Simulation summary

compound & symmetry & method & remark & mean atomic volume [Å3/atom] & experimental value \\
\hline
SnCdS$_{2}$ & R3m & r2SCAN+D3(BJ) & - & 27.5 & - \\
Al2AsP & Cm & PET-OMat-S (machine-learned potential) & - & 22.2 & - \\
GeSb2Te4 & R-3m & LDA & - & 29.0 & - \\
ordered Ga$_{0.75}$Al$_{0.125}$In$_{0.125}$P & Pm & PBE & - & 21.5 & - \\
paratellurite (TeO$_{2}$) & - & MACE-MPA-0 (machine-learned potential) & - & 16.1 & volume = 14.70 Å³/atom (diffraction) \\
GaAlO3 & R3m & PBE+D3(BJ) & - & 10.4 & - \\
Si2CGe & R3m & SevenNet-l3i5 (machine-learned potential) & doubtful: it relaxed to a cell whose proportions differ from the given one's by over 8% & 15.1 & - \\
BiLaSr & I4/mmm & PBE & - & 37.0 & - \\
NaSbO$_{2}$ & C2/c & PBE & - & 16.2 & - \\
SnNi & Pnma & SevenNet-l3i5 (machine-learned potential) & doubtful: it relaxed to a cell whose proportions differ from the given one's by over 8% & 16.5 & SnNi (P63/mmc): volume = 18.18 Å³/atom (diffraction) \\
GaInAlAs$_{3}$ & Cc & r2SCAN & - & 24.5 & - \\
alpha-TiCl$_{3}$ & R$\bar{3}$ & r2SCAN+D3(BJ) & doubtful: the run may have ended in a false, metastable or unconverged electronic or spin state & 22.4 & volume = 24.04 Å³/atom (diffraction) \\
B$_{6}$PN$_{5}$ & P31m & PBE & - & 6.9 & - \\
Bi$_{4}$Sb$_{2}$Te$_{9}$ & C2/m & rVV10 & - & 35.7 & - \\
B1 LaTe & - & SevenNet-0 (machine-learned potential) & - & 34.2 & volume = 33.11 Å³/atom (diffraction) \\
In$_{4}$B$_{4}$N$_{4}$AsP$_{3}$ & P3m1 & PBEsol & - & 14.0 & - \\
D03 NiFe$_{3}$ & - & EAM (force field) & - & 11.0 & - \\
Sn$_{4}$PdFe & I422 & PBEsol & - & 19.3 & - \\
YScGaAl3N6 & C2 & LDA & - & 9.8 & - \\
antifluorite Na$_{2}$Se & - & LDA & - & 24.7 & volume = 26.31 Å³/atom (diffraction) \\
V$_{2}$TiZrSi$_{8}$ & C222 & PBEsol & - & 13.7 & - \\
Al$_{2}$In$_{2}$As$_{3}$Sb & Amm2 & MACE-MPA-0 (machine-learned potential) & - & 27.8 & - \\
Zn$_{2}$MgO$_{3}$ & Imm2 & r2SCAN & - & 11.8 & - \\
ScLiS$_{2}$ & R$\bar{3}$m & PET-OMat-S+D3(BJ) (machine-learned potential) & - & 17.0 & - \\
InGa4As5 & I-4 & PET-MAD-S 1.6+D3(BJ) (machine-learned potential) & - & 23.5 & - \\
Ge & - & r2SCAN & - & 22.8 & volume = 22.63 Å³/atom (diffraction) \\
Ta$_{2}$TiHfO$_{8}$ & I4/mmm & PBEsol & - & 10.1 & - \\
AlCuTi$_{2}$ & Pmmm & EAM (force field) & doubtful: it relaxed to a cell whose proportions differ from the given one's by over 8% & 16.1 & - \\
Ti$_{2}$CN & P4/mmm & AM05 & - & 9.5 & - \\
Al$_{4}$Zn$_{3}$Mg$_{3}$N$_{8}$ & C2 & PET-OMAD-S+D3(BJ) (machine-learned potential) & - & 10.8 & - \\
VTl$_{3}$Se$_{4}$ & I$\bar{4}$3m & PBEsol & - & 28.0 & - \\
SiO2 & I41/amd & PBEsol & - & 8.8 & SiO2 (P3221): volume = 12.54 Å³/atom (diffraction) \\